Computed values

[DFT (PBE)] CoCu2Ru (Fm-3m, cubic), keeping the RuCoAl2 lattice: theoretical bandgap energy = 0.0 eV
[DFT (PBE)] NaSn3 (Pm-3m, cubic): theoretical bandgap energy = 0.0 eV
[revTPSS] B6TaW2 (P6/mmm, hexagonal): theoretical bandgap energy = 0.0 eV
[AM05] Ga2Al3As5 (I-4m2): theoretical bandgap energy = 0.9 eV
[HSE06 hybrid DFT] argutite (germanium dioxide): theoretical bandgap energy = 3.5 eV; vs experimental value: band gap = 4.68 eV (rutile, 10 K, optical absorption)
[r2SCAN+D3(BJ)-ATM] In3GaAs3P (Amm2): theoretical bandgap energy = 0.4 eV
[HSE06@PBE] vacancy-ordered double perovskite cesium platinum iodide, ε_biax = +1.2% in the (001) plane: theoretical bandgap energy = 1.3 eV; vs experimental value: unstrained Cs2PtI6 (Fm-3m): optical gap = 1.3 eV (powder, UV-vis-NIR with integrating sphere)
[PBE0@PBE] CsTlCl3 (Fm-3m), -1% biaxial strain in the (001) plane: theoretical bandgap energy = 2.2 eV; vs experimental value: unstrained CsTlCl3 (perovskite): optical gap = 2.5 eV (approximate value)